Mg₂Zn₂S₃Te [#160], -0.75% biaxial strain in the (0001) plane
functional: HSE06
lattice parameter a: 4.004 angstrom
c lattice constant: 40.41 angstrom
theoretical density: 3.580 g/cc
mean nearest-neighbor separation: 2.420 angstrom
distance from zinc to the closest atom in its first coordination shell: 2.344 angstrom
longest Zn bond length in the first coordination shell: 2.421 angstrom

Sn2Ge5Pb [R3m]
functional: HSE03
electronic DOS in a window of about ±0.2 eV centered on the Fermi energy: 0.082 states/eV per atom

Mg₆TiO₈ [#225]
functional: PBEsol
volume: 10 Å³/atom

Ga₄N₃As [#25]
functional: PET-OMAD-S (machine-learned potential)
min. optical phonon freq. at Γ (imag. as negative): 96.15 cm-1

Mg₂Bi₂S₄BrCl [#8]
functional: PBEsol
volume: 23 Å³/atom

Hf₄S₃Se₃Te₂ [#156]
functional: rVV10
elastic stiffness constant C33: 40.31 GPa
elastic stiffness constant C44: 7.03 GPa
ν (Hill average): 0.269

RbNbO₃ [#160]
functional: RPA@r2SCAN
remark: doubtful: it includes the strain energy of another functional's geometry
E_f: -2.6 eV per atom

ZnSc₄As₄S [#160]
functional: HSE06
calculated smallest direct gap: 2.038 eV

ordered CaTe₀.₂₅Se₀.₇₅ [#166]
functional: PET-MAD-S 1.6+D3(BJ) (machine-learned potential)
elastic stiffness constant C44: 41.35 GPa
ν (Hill average): 0.226
polycrystalline longitudinal sound velocity: 4.824 km s⁻¹
polycrystalline shear wave velocity: 2.872 km s⁻¹
Θ_D (elastic): 315.0 K

Zr₃GeSn₂ [#156]
functional: r2SCAN
min. optical phonon freq. at Γ (imag. as negative): 14.43 cm-1

BaSiF₆ [#148]
functional: r2SCAN
volume: 14 Å³/atom
measured: BaSiF6 (R-3m): volume 13.08 Å³/atom (diffraction)

Sc6SiGe2Se3 [C2/m]
functional: SG4
volume: 20 Å³/atom

CuIn₄ [#221]
functional: HSE06
calculated bandgap energy: 0.0 eV

PbGe [#12], at 2 GPa
functional: PBEsol
min. optical phonon freq. at Γ (imag. as negative): 20.04 cm-1

CaAl₂Si₂O₈ [#147]
functional: LDA
calculated bandgap energy: 4.9 eV

Ag₃Sc₂InSe₆ [#12]
functional: PET-OMat-S (machine-learned potential)
polycrystalline shear wave velocity: 1.554 km s⁻¹
Θ_D (elastic): 172.5 K

Ag₁₀PtAu [#69], -1.5% biaxial strain in the (100) plane
functional: SOGGA
electronic DOS in a window of about ±0.4 eV centered on the Fermi energy: 0.270 states/eV per atom
strain energy E_s: 4.805 meV/atom
average in-plane normal stress (+ tensile, − compressive): -3.173 GPa

RuPdNi₂Si₈ [#123]
functional: mBEEF
remark: doubtful
electronic DOS in a window of about ±0.4 eV centered on the Fermi energy: 0.227 states/eV per atom

GaB3N4 [Cm]
functional: r2SCAN
bulk modulus: 301 GPa

WMo₂ [#69]
functional: PBEsol+DMFT
largest screened d-shell local moment in the paramagnetic phase: 0.052 Bohr magnetons
maximum equal-time d-shell moment: 1.733 Bohr magnetons
quasiparticle mass renormalization: 1.067

Mg₂YPd₃ [#123]
functional: HSE06
volume: 18 Å³/atom

CdZn3Te4 [R3m]
functional: PET-MAD-S 1.6 (machine-learned potential)
volume: 30 Å³/atom

SrCa3Ge4 [Cm], -1% uniaxial strain along [100]
functional: r2SCAN
min. optical phonon freq. at Γ (imag. as negative): 89.81 cm-1

Ba₂NF [#166], +0.8% biaxial strain in the (0001) plane
functional: r2SCAN
volume: 23 Å³/atom